Simulation summary

We ran vdW-DF-C09 on CdSnTeSe (No. 187) (remark: doubtful) and found that its density of states N(E) averaged over approximately E<sub>F</sub> ± 0.2 eV is 0.090 states/eV per atom. We ran PBE on a sheet of SnGeBi<sub>4</sub>Te<sub>8</sub> and found that its theoretical E<sub>gap</sub> is 0.16 eV. When InAl<sub>3</sub>PAs<sub>3</sub> (No. 6) (under uniaxial strain of -2.4% in the [001] direction) is calculated with PBE+D4, the electron effective mass m* is 0.28 mₑ. We ran PBE on NaLaZr<sub>2</sub>O<sub>6</sub> (No. 123) (under 16 GPa pressure) and found that its atomic volume is 13.0 A^3/atom. As measured, Si (Fd-3m) at ambient pressure has a shear modulus of 64.1 GPa, a Young's modulus of 169 GPa (along cantilever length), a C11 of 165.7 GPa (single crystal, 298 K, adiabatic) and a C44 of 79 GPa (298 K). As measured, Si (diamond, Fd-3m) at ambient pressure has a C12 of 63.9 GPa (300 K). We ran Tersoff (force field) on diamond-cubic Si (Fd-3m) (at 8 GPa) and found that its shear modulus (VRH average) is 50.95 GPa, its polycrystalline Young's modulus (Hill) is 135.2 GPa, its single-crystal elastic constant C11 is 172.7 GPa, its single-crystal elastic constant C12 is 109.5 GPa and its single-crystal elastic constant C44 is 70.20 GPa. When GaSBr (No. 59) (uniaxial [010] strain of -3.6%, laterally clamped) is calculated with LDA, the strain energy per atom is 8.666 meV/atom and the stress along the uniaxial loading direction (positive for tension) is -3.738 GPa. When LaGaBi2O6 (R3) is calculated with PBE, the atomic volume is 15.3 A^3/atom. When Mn<sub>2</sub>FeCo (No. 47) (biaxially strained by +1% in the (001) plane) is calculated with PBE, the density of states N(E) averaged over approximately E<sub>F</sub> ± 0.2 eV is 1.232 states/eV per atom, the mean Fermi velocity ⟨v<sub>F</sub>⟩ is 2.250 10⁵ m/s, the spin polarisation near the Fermi level is 47.95 % and the maximum local spin moment is 2.265 μ_B. We ran PET-MAD-S 1.6 (machine-learned potential) on half-Heusler MgAuSn (under 6 GPa pressure) (remark: without LO-TO splitting) and found that its highest optical phonon frequency at Γ is 246 1/cm. We ran LDA on TaSnSe4 (P-3m1) (remark: doubtful: it includes the strain energy of another functional's geometry) and found that its formation energy from the elements is -0.51 eV atom⁻¹. Measurements on NbN (Fm-3m) find a C44 of 117 GPa (295 K, neutron scattering), a Poisson's ratio of 0.26 (sound velocity) and a Debye temperature of 363 K (calorimetric, heat capacity). Measurements on NbN (hexagonal epsilon-NbN, P63/mmc) find a longitudinal speed of sound of 8.77 km/s (ceramic, 300 K, ultrasonic interferometry) and a transverse speed of sound of 4.91 km/s (ceramic, 300 K, ultrasonic interferometry). We ran PBE on delta-NbN and found that its single-crystal elastic constant C44 is 80.68 GPa, its isotropic Poisson ratio (VRH) is 0.311, its polycrystalline longitudinal sound velocity is 7.717 km s⁻¹, its transverse sound velocity v<sub>t</sub> of the polycrystalline aggregate is 4.041 km s⁻¹ and its elastic Debye temperature θ<sub>D</sub> is 610.4 K. When CrMoN<sub>2</sub> (No. 164) (biaxially strained by +2% in the (0001) plane) is calculated with PBEsol, the atomic volume is 9.1 A^3/atom. When CsRbPtCl<sub>6</sub> (No. 216) (under 4 GPa pressure) is calculated with PET-MAD-S 1.6 (machine-learned potential), the atomic volume is 24.6 A^3/atom. As measured, unstrained TiO2 (anatase, I41/amd) has a band gap of 3.2 eV (bulk value). We ran GFN1-xTB (tight binding) on anatase TiO<sub>2</sub> (No. 141) ((100) biaxial strain, ε<sub>∥</sub> = -3%, ε<sub>⊥</sub> = 0) and found that its theoretical E<sub>gap</sub> is 1.67 eV. When CsNa<sub>2</sub>CuSe<sub>2</sub> (No. 99) (lattice parameters set to CsNa<sub>2</sub>CuTe<sub>2</sub> values) is calculated with PBEsol, the theoretical E<sub>g</sub>^dir is 0.539 eV. Measurements on Cs2GeCl6 (Fm-3m) find a volume of 29.56 Å³/atom (diffraction). We ran PBE on vacancy-ordered double perovskite Cs<sub>2</sub>GeCl<sub>6</sub> (No. 225) and found that its atomic volume is 32.9 A^3/atom. When NaAgB2Se4 (I422) is calculated with PBE+D3(BJ), the theoretical E<sub>gap</sub> is 0.73 eV. When Pb<sub>2</sub>SSe (No. 166) (biaxially strained by +2% in the (11-20) plane) is calculated with PET-OMAD-S (machine-learned potential), the atomic volume is 27.7 A^3/atom. When In<sub>2</sub>MoO<sub>6</sub> (No. 136) is calculated with WC, the formation energy from the elements is -1.73 eV atom⁻¹. When WC-type VC (biaxially strained by -1% in the (0001) plane) is calculated with r2SCAN (remark: without LO-TO splitting), the highest optical phonon frequency at Γ is 515 1/cm. When La<sub>2</sub>FeAlO<sub>6</sub> (No. 123) is calculated with PET-OMat-S (machine-learned potential), the shear modulus (VRH average) is 108.9 GPa, the polycrystalline Young's modulus (Hill) is 254.3 GPa, the single-crystal elastic constant C11 is 253.6 GPa, the single-crystal elastic constant C12 is 64.94 GPa, the single-crystal elastic constant C13 is 60.42 GPa and the single-crystal elastic constant C33 is 270.2 GPa. When Zr<sub>3</sub>CN<sub>2</sub> (No. 164) is calculated with PBE, the theoretical density is 6.962 g/cm³, the length of lattice vector a is 3.283 Å and the mean bond length between the Zr site and its 6 nearest neighbours is 2.319 Å. When Mo<sub>2</sub>V<sub>2</sub>S<sub>7</sub>Se (No. 6) (under uniaxial strain of -1% in the [001] direction) is calculated with PBE+D3(BJ), the total magnetic moment per atom is 0.12 μB per atom. We ran rVV10 on ZnAl<sub>2</sub>P<sub>2</sub>I<sub>2</sub> (No. 1) (remark: doubtful: it includes the strain energy of another functional's geometry) and found that its formation energy from the elements is -0.48 eV atom⁻¹.